Compound	Space group	Method	Mean atomic volume [Å³/atom]	experiment
lanthanum tantalum nitride La$_3$Ta$_2$N$_6$	No. 139	DFT (PBE)	15.3	volume = 15.38 Å³/atom (293 K, diffraction)